ErPtSb in No. 131 by rMS-RPBEl → magnetic moment 0.9 μB/atom
Co2O4PdSi in No. 42 by HSE → volume 12 Å³/atom
AgPS in Pnma by HSE → formation energy -0.2 eV/atom
O6Pb2SnZr in No. 25, +2% (001) biaxial strain by AM05 → calculated band gap 2.6 eV
Sn4SSe6Te in P3m1 by BEEF-vdW → calculated band gap 0.0 eV
AuNi3Sn3 in No. 8 by HSE (remark: doubtful: it includes the strain energy of another functional's geometry) → formation energy -0.2 eV/atom
Cs2CdAsH in P21/m by HSE → calculated smallest direct gap 2.134 eV, median energy of the optical transitions 4.295 eV
CSe2 in Cmce by HSE06+D3 → calculated smallest direct gap 3.275 eV
AgAlO2 in P63/mmc by MACE-MPA-0 (machine-learned potential) → volume 12 Å³/atom [lab value: volume 11.09 Å³/atom (diffraction)]
Cu5Zn2Al in I4/mmm by r²SCAN → lattice constant a 3.735 Å, lattice constant c 14.05 Å, density 8.054 g/cm³, mean distance to the nearest neighbour 2.555 Å
NiTaNb2W4 in C2/m, -3% biaxial strain in the (001) plane by vdW-DF3-opt2 → calculated band gap 0.0 eV
In3AlP3As in Cm, +2.4% biaxial strain in the (010) plane, other dimensions held by r²SCAN → calculated smallest direct gap 0.982 eV
FeMnNi3 in No. 63, under 5 GPa pressure by r²SCAN → magnetic moment 1.8 μB/atom
Cu3Au-type Cu3Pt, -2% (110) biaxial strain by vdW-DF → calculated band gap 0.0 eV [lab value: unstrained Cu3Pt (ordered L1_2, Pm-3m): band gap 0 eV (metallic, no gap)]
Pb4Se2SnTe3 in No. 166, +2.25% (0001) biaxial strain by GFN1-xTB (tight binding) → energy relative to the unstrained cell 6.655 meV/atom, mean in-plane stress, positive in tension 1.713 GPa
In4Mn3PdY2 in No. 115 by PET-OMat-S (machine-learned potential) → lowest optical phonon at the zone centre (negative if imaginary) 31.21 cm⁻¹
MoSeTe in No. 6, -0.5% (001) biaxial strain by rev-vdW-DF2 → density of states within about 0.4 eV of the Fermi level 0.330 states/eV per atom, energy relative to the unstrained cell 0.558 meV/atom, mean in-plane stress, positive in tension -0.753 GPa
Mn3Pt in No. 223 by LDA → density of states within about 0.2 eV of the Fermi level 2.060 states/eV per atom, spin polarisation near the Fermi level 40.57 %, largest spin moment on one atom 2.614 μB [lab value: Mn3Pt (cubic, Pm-3m): ordered moment 3 μB (for Mn, 77 K)]
C4H4Cl2HgN2O in No. 14 by r2SCAN+rVV10 (remark: doubtful: the result may have an error that comes from the set-up or the analysis) → electron effective mass 2.69 m_e
FeMn2Sn in No. 123 by MACE-MPA-0 (machine-learned potential) (remark: without LO-TO splitting) → highest zone-center phonon 205 cm-1
C3Ga2Ta5 in No. 166 by PET-OMat-S (machine-learned potential) → lowest optical phonon at the zone centre (negative if imaginary) 52.31 cm⁻¹
Ni2Sc3Zn in No. 123 by PET-OMat-S (machine-learned potential) → shear modulus (Hill average) 40.31 GPa, Young's modulus (Hill average) 105.4 GPa, elastic constant C11 137.9 GPa, elastic constant C12 70.74 GPa, elastic constant C13 71.78 GPa, elastic constant C33 120.2 GPa
BC3Co8 in No. 12, treated as non-magnetic by optB86b-vdW → density of states within about 0.4 eV of the Fermi level 1.105 states/eV per atom
Mg5Na in No. 191 by GGA-PBEsol → density of states within about 0.2 eV of the Fermi level 0.403 states/eV per atom, shear modulus (Hill average) 18.15 GPa, Young's modulus (Hill average) 44.28 GPa, elastic constant C11 46.20 GPa, elastic constant C12 13.96 GPa, elastic constant C13 13.93 GPa